First-principles data

## monoclinic Pb₆SeTe₅ (#10)
r²SCAN results
lattice parameter a: 7.930 angstrom
lattice constant b: 4.580 angstrom
c: 11.22 angstrom
density: 7.988 g/cm³
mean nearest-neighbour distance: 3.207 angstrom
∠(a, c) of the conventional cell: 90.00 degrees

## MnP-type CrP
PBE results
lattice parameter a: 5.331 angstrom
lattice constant b: 3.063 angstrom
c: 5.942 angstrom
density: 5.680 g/cm³
mean nearest-neighbour distance: 2.304 angstrom
shortest Cr nearest-neighbour distance: 2.304 angstrom
experiment: a = 5.36, b = 3.11, c = 6.02 Å (on the paper's own axes), density 5.5 g/cm³ (single crystal, 300 K, electrolytic crystals, specific gravity)

## trigonal ZrMoCN (#156), -3% uniaxial strain along [0001]
r²SCAN results
lattice parameter a: 3.148 angstrom
c: 5.461 angstrom
density: 7.552 g/cm³
mean nearest-neighbour distance: 2.221 angstrom
shortest C nearest-neighbour distance: 2.173 angstrom
largest C–ligand distance in the first coordination shell: 2.367 angstrom

## calcite-type MgCO₃
PBE results
lattice parameter a: 4.685 angstrom
c: 15.18 angstrom
density: 2.912 g/cm³
mean nearest-neighbour distance: 1.463 angstrom
experiment: a = 4.633, c = 15.016 Å (magnesite), density 3 g/cm³ (magnesite)

## rhombohedral Pt₃NiTe₄ (#160)
rev-vdW-DF2 results
lattice parameter a: 3.945 angstrom
c: 39.80 angstrom
density: 10.72 g/cm³
mean nearest-neighbour distance: 2.590 angstrom
shortest Ni nearest-neighbour distance: 2.509 angstrom
largest Ni–ligand distance in the first coordination shell: 2.608 angstrom

## Pb2TiVO6 (P4/mmm)
LDA results
lattice parameter a: 3.847 angstrom
c: 7.707 angstrom
density: 8.871 g/cm³
mean nearest-neighbour distance: 2.073 angstrom

## tetragonal LiPt₆Pd (#123)
PBE results
lattice parameter a: 3.912 angstrom
c: 7.866 angstrom
density: 17.71 g/cm³
mean nearest-neighbour distance: 2.739 angstrom
shortest Li nearest-neighbour distance: 2.730 angstrom
largest Li–ligand distance in the first coordination shell: 2.766 angstrom

## Lu4AlNbO10 (Cc), -2.4% biaxial strain in the (100) plane
PBE results
lattice parameter a: 15.08 angstrom
lattice constant b: 6.689 angstrom
c: 10.38 angstrom
density: 7.229 g/cm³
mean nearest-neighbour distance: 1.934 angstrom
shortest Nb nearest-neighbour distance: 1.828 angstrom

## CdMnSSe (P3m1), spins ferromagnetic
PBE results
lattice parameter a: 4.199 angstrom
c: 6.799 angstrom
density: 4.452 g/cm³
mean nearest-neighbour distance: 2.485 angstrom

## cubic SnS₂ (#227)
PBEsol results
lattice parameter a: 10.34 angstrom
density: 4.390 g/cm³
mean nearest-neighbour distance: 2.570 angstrom
experiment: SnS2 (berndtite (beta), P-3m1): density 4.46 g/cm³

## cubic V₃Cr₂C (#213)
PBE results
lattice parameter a: 6.534 angstrom

## Ba3Zr2S4Te3 (I4mm)
PBE results
lattice parameter a: 5.114 angstrom
c: 29.68 angstrom
density: 4.729 g/cm³
mean nearest-neighbour distance: 2.787 angstrom
shortest Zr nearest-neighbour distance: 2.361 angstrom
largest Zr–ligand distance in the first coordination shell: 2.784 angstrom

## rhombohedral Zr₄C₃N (#166)
PBE results
lattice parameter a: 3.316 angstrom
c: 32.42 angstrom
density: 6.695 g/cm³
mean nearest-neighbour distance: 2.319 angstrom
shortest Zr nearest-neighbour distance: 2.295 angstrom
largest Zr–ligand distance in the first coordination shell: 2.383 angstrom

## Cs2NaCoF6 (R-3m), -0.5% biaxial strain in the (0001) plane
PBEsol results
lattice parameter a: 6.184 angstrom
c: 30.25 angstrom
density: 4.591 g/cm³
mean nearest-neighbour distance: 2.197 angstrom
shortest F nearest-neighbour distance: 1.928 angstrom
largest F–ligand distance in the first coordination shell: 1.934 angstrom
experiment: unstrained Cs2NaCoF6 (R-3m): a = 6.23, c = 30.32 Å (powder, X-ray diffraction)

## orthorhombic RhCu₃ (#67), at 2 GPa
PBEsol results
lattice parameter a: 2.653 angstrom
lattice constant b: 4.335 angstrom
c: 16.98 angstrom
density: 9.984 g/cm³
mean nearest-neighbour distance: 2.470 angstrom
shortest Cu nearest-neighbour distance: 2.444 angstrom

## KCrF3 (C2/m), -2.4% biaxial strain in the (001) plane
PBE results
lattice parameter a: 7.824 angstrom
lattice constant b: 8.541 angstrom
c: 5.892 angstrom
density: 3.297 g/cm³
mean nearest-neighbour distance: 2.138 angstrom
shortest F nearest-neighbour distance: 1.978 angstrom
experiment: KCrF3 (monoclinic perovskite (I112/m), C2/m): a = 5.807, b = 5.814, c = 8.587 Å (10 K, I112/m setting, neutron powder diffraction, on the paper's own axes)

## Te11Se (C2), +2% biaxial strain in the (001) plane
PBEsol results
lattice parameter a: 14.99 angstrom
lattice constant b: 8.496 angstrom
c: 6.022 angstrom
density: 6.426 g/cm³
mean nearest-neighbour distance: 2.842 angstrom
shortest Te nearest-neighbour distance: 2.689 angstrom

## orthorhombic Mg₄Zn₃O₇ (#44), +3% biaxial strain in the (010) plane
PBE results
lattice parameter a: 3.126 angstrom
lattice constant b: 4.177 angstrom
c: 21.86 angstrom
density: 4.716 g/cm³
mean nearest-neighbour distance: 2.089 angstrom
shortest O nearest-neighbour distance: 2.088 angstrom

## tetragonal ordered Ta₀.₅Nb₀.₅C (#123), +2% biaxial strain in the (110) plane
PBEsol results
lattice parameter a: 3.168 angstrom
c: 4.523 angstrom
density: 10.90 g/cm³
mean nearest-neighbour distance: 2.209 angstrom
shortest C nearest-neighbour distance: 2.209 angstrom
largest C–ligand distance in the first coordination shell: 2.270 angstrom

## SiO2 (Fddd), +1% uniaxial strain along [100]
PBEsol results
lattice parameter a: 4.786 angstrom
lattice constant b: 9.477 angstrom
c: 14.72 angstrom
density: 2.391 g/cm³
mean nearest-neighbour distance: 1.617 angstrom
shortest O nearest-neighbour distance: 1.611 angstrom
experiment: unstrained SiO2 (amorphous): density 2.27 g/cm³ (300 K)

## trigonal ordered Cd₀.₅Hg₀.₅Te (#156)
PBE results
lattice parameter a: 4.691 angstrom
c: 7.687 angstrom
density: 6.441 g/cm³
mean nearest-neighbour distance: 2.874 angstrom
shortest Te nearest-neighbour distance: 2.870 angstrom
largest Te–ligand distance in the first coordination shell: 2.886 angstrom

## Ge2SiN4 (Cc), -1.5% biaxial strain in the (100) plane
PBEsol results
lattice parameter a: 6.792 angstrom
lattice constant b: 9.307 angstrom
c: 5.700 angstrom
density: 5.180 g/cm³
mean nearest-neighbour distance: 1.772 angstrom
shortest Ge nearest-neighbour distance: 1.813 angstrom

## SnC3Si (R3m), at 12 GPa
LDA results
lattice parameter a: 3.123 angstrom
c: 38.60 angstrom
density: 5.586 g/cm³
mean nearest-neighbour distance: 1.821 angstrom
shortest Si nearest-neighbour distance: 1.798 angstrom
largest Si–ligand distance in the first coordination shell: 1.910 angstrom

## trigonal ZrTiS₃Se (#156)
r2SCAN+D3(BJ) results
lattice parameter a: 3.581 angstrom
c: 11.70 angstrom
density: 4.017 g/cm³
mean nearest-neighbour distance: 2.513 angstrom
shortest Zr nearest-neighbour distance: 2.544 angstrom
largest Zr–ligand distance in the first coordination shell: 2.544 angstrom